SevenNet-0 (machine-learned potential) predicts that Ge substituting for Ga (site 3 of 5) in InGa5As4Sb2 (space group Pmm2) (1 in 10) has a substitution energy E_sub of 0.68 eV.
r²SCAN gives HfTi2Mn8Zn (space group P3m1) a density of states within about 0.4 eV of the Fermi energy of 1.064 states/eV per atom.
PBEsol predicts that Ga3Al4P3Sb4 (space group Cm) has a cell length a of 17.96 Å, a unit-cell edge length b of 4.136 Å and a cell length c of 10.12 Å.
LDA predicts that a neutral missing tellurium atom (V_Te) in Pb4S2SeTe (space group Pm) (32-atom supercell, elemental reference states) (remark: doubtful: it includes the strain energy of another functional's geometry) has a defect formation energy of 1.88 eV.
HISS predicts that Sr2CaAg2 (space group P4/mbm) has a density of states within about 0.4 eV of the Fermi energy of 0.559 states/eV per atom.
PBEsol gives Te substituting for Se (3-fold site) in a sheet of SbSe2 (1 in 48) a cell length a of 4.047 Å, a unit-cell edge length b of 15.32 Å, a distance between the outermost atomic planes of 3.483 Å, a ⟨dNN⟩ (dopant site, 3-fold coordination) of 2.957 Å and a per-atom area change ΔA/A0 of 0.191 %.
rev-vdW-DF2 gives Mg2VBr6 (space group C2/m) a V/N of 26.2 Å³/atom.
r²SCAN predicts that the (100) surface of SrAg4Ge2 (space group Cmmm) (thickness t = 6.6 Å) has an average nearest-neighbor distance ⟨dNN⟩ of 2.679 Å, a slab thickness between the outermost nuclei of 4.833 Å and a minimum atomic pair distance r_min of 2.453 Å.
r²SCAN gives MoCoPt14 (space group P4/mmm) a cell length a of 5.516 Å and a cell length c of 7.932 Å.
HSE06 gives the (100) surface of Mg2HgZnS4 (space group I-42m) (thickness t = 11.3 Å) an ionization energy of 6.55 eV.
vdW-DF2 predicts that the (110) surface of Sr2PtH6 (space group Cmce) (thickness t = 7.7 Å) (remark: doubtful: it includes the strain energy of another functional's geometry) has an E_surf of 0.62 J/m2.
r²SCAN gives InGa6P3As4 (space group R3m) a cell length a of 3.987 Å and a cell length c of 68.49 Å.
r²SCAN gives a cadmium atom occupying a nickel lattice site (Cd_Ni) in PdNiGe (space group P4/nmm) (1-in-8 replacement) a substitution energy E_sub of 2.52 eV.
r2SCAN+SOC gives the (110) surface of Ta5Ru3 (space group P4/mmm) (thickness t = 11.2 Å) a density of states within about 0.2 eV of the Fermi energy of 0.739 states/eV per atom.
r2SCAN+D3(BJ) gives an atomically thin sheet of ZrNbSe4 (space group P2/m) (layer number N = 1) an E_form of -1.13 eV per atom.
SCAN predicts that Ba2NiSbO6 (space group Fm-3m) has a theoretical band gap of 0.00 eV.
HSE06 gives a germanium atom occupying a tantalum lattice site (Ge_Ta) in NaBa3TaO6 (space group R-3c) (1-in-4 replacement) a substitution energy E_sub of 7.77 eV.
HSE06 gives the (010) surface of ScPdAu4 (space group C2/m) (4.3 Å film) a theoretical band gap of 0.00 eV.
r²SCAN predicts that an aluminum atom occupying a boron lattice site (Al_B) in AlB2-type vanadium diboride (1-in-16 replacement) has a density of states within about 0.4 eV of the Fermi energy of 0.384 states/eV per atom.
HISS gives the (100) surface of BeCdSe2 (space group Pna21) (thickness t = 6.7 Å) an E_vac − E_CBM of 3.37 eV.
BEEF-vdW gives a zinc atom occupying a palladium lattice site (Zn_Pd) in HfPd (space group Cmcm) (1-in-12 replacement) a density of states within about 0.4 eV of the Fermi energy of 0.824 states/eV per atom.
r²SCAN gives the (100) surface of Ca3Al2Si2 (space group Immm) (thickness t = 10.2 Å) an E_surf of 1.22 J/m2.
PBEsol predicts that PtNiRu2 (space group P4mm) has a B0 of 293 GPa.
r2SCAN+SOC predicts that Ti4Ru2NiAl9 (space group P4mm) has a density of states within about 0.4 eV of the Fermi energy of 0.635 states/eV per atom.
BEEF-vdW gives the (11-20) surface of AgCu3 (space group R-3m) (4.0 Å film) a theoretical band gap of 0.00 eV.
r²SCAN predicts that a silicon atom occupying an aluminum lattice site (Si_Al) (site 1 of 2) in TiNbAl2 (space group I-4m2) (1-in-18 replacement) has a cell length a of 3.863 Å, a cell length c of 8.769 Å, a ⟨dNN⟩ (dopant site, 12-fold coordination) of 2.839 Å and a ΔV/V (per-atom volumes) of -0.548 %.
r²SCAN gives a neutral arsenic-on-antimony antisite defect (As_Sb) in Al4P2AsSb (space group Amm2) (48-atom supercell, elemental reference states) a defect formation energy of -1.13 eV.
r²SCAN gives Zn substituting for Cd (next to 4 Se) in Cd4HgS3Se2 (space group Cm) (1 in 12) a theoretical maximum gap around the Fermi energy of 0.761 eV and a theoretical energy gap between occupied and unoccupied states of 0.761 eV.
HSE06 gives the (110) surface of Ru4FeGa5 (space group P4/mmm) (thickness t = 8.4 Å) (remark: doubtful) an electron work function of 4.71 eV.
HSE06+D3(BJ) predicts that an atomically thin sheet of TiMoSe4 (space group Cm) (N = 2 layers) has a density of states within about 0.2 eV of the Fermi energy of 0.296 states/eV per atom.
When Rh2Ge (Pnma) is measured, the volume is 13.73 Å³/atom (diffraction). PBEsol predicts that Rh2Ge (space group Pnma) has a V/N of 13.7 Å³/atom.
r2SCAN+D4 gives a bismuth atom occupying a sulfur lattice site (Bi_S) in Na2HSI (space group P-1) (1-in-6 replacement) a net spin magnetic moment per cell of 1 μB.